[r2SCAN] cubic BiCu6O8 in Fm-3m, no. 225, neutral interstitial Cu (Cu_i), 30-atom cell, from the pure elements: E_f = 2.0 eV
[ωB97X] orthorhombic Zn2MgS2Se in Imm2, no. 44, Sb at the Mg position (Sb_Mg), 1 in 9 (remark: doubtful): calculated widest gap in the density of states around E_F = 5.295 eV
[r2SCAN] tetragonal In2BaSb in P4mm, no. 99: a = 4.594 Å, unit-cell edge length c = 6.444 Å
[optB88-vdW] monoclinic Sc5SiS5 in C2/m, no. 12, Y at the Sc position (Y_Sc) (site 1 of 3), 1 in 20 (remark: doubtful: it includes the strain energy of another functional's geometry): substitution energy = 0.0 eV
[HSE06] monoclinic La8P4SeS2 in C2/m, no. 12: V/N = 28 A^3/atom
[r2SCAN] Na2LaSbS4 in P2/m: hole eff. mass (directional harmonic avg.) = 0.530 m_e, G_Hill = 26.47 GPa, Young's modulus (Voigt–Reuss–Hill average) = 66.10 GPa, Poisson's ratio (Voigt–Reuss–Hill average) = 0.249, longitudinal sound velocity v_l (polycrystalline) = 4.606 km/s, transverse elastic wave velocity in the polycrystal = 2.665 km/s
[r2SCAN] YMn4Si2 in Cmmm: V/N = 14 A^3/atom
[HISS] HfZrBi in I4mm, (110) surface, 10.6 Å film: E_vac − E_F = 3.8 eV
[HISS] ilmenite-type SnCaO3, Mn at the Sn position (Mn_Sn), 1 in 6: calculated widest gap in the density of states around E_F = 4.687 eV, calculated E_gap (HOMO-LUMO) = 4.687 eV, net spin magnetization integrated over the cell = 3 Bohr magnetons, max. atomic spin moment m_s = 2.862 Bohr magnetons; vs lab value: undoped SnCaO3 (R-3): band gap = 4.4 eV (powder, optical absorption)
[PET-OMat-S (machine-learned potential)] MgHg4STe4 in Imm2, neutral S-on-Te antisite (site 1 of 4), 50-atom cell, from the pure elements: E_f = 0.1 eV
[r2SCANh] rhombohedral CdCN2 in R-3m, no. 166, Be at the Cd position (Be_Cd), 1 in 13: calculated widest gap in the density of states around E_F = 3.518 eV, calculated E_gap (HOMO-LUMO) = 3.518 eV
[r2SCAN] trigonal InBP2 in P3m1, no. 156, Fe at the In position (Fe_In) (site 1 of 2), 1 in 8 (remark: doubtful): unit-cell edge length c = 12.68 Å
[r2SCAN+D3(BJ)-ATM] rhombohedral Bi3Se4 in R-3m, no. 166: near-Fermi-level density of states (DOS, window half-width ≈ 0.4 eV) = 0.356 states/eV per atom
[PBEsol] monoclinic Cu3NiLa3 in C2/m, no. 12, (100) facet, 10.0 Å film: surface energy per unit area = 1.2 J/m^2
[HSE06] MgHfTiAg in Cmm2: calculated E_gap = 0.0 eV
[PBEsol] cubic SnZnBa2 in Fm-3m, no. 225: a = 8.224 Å, mass density = 5.478 g/cm^3, ⟨d_NN⟩ = 3.561 Å, shortest interatomic distance = 3.561 Å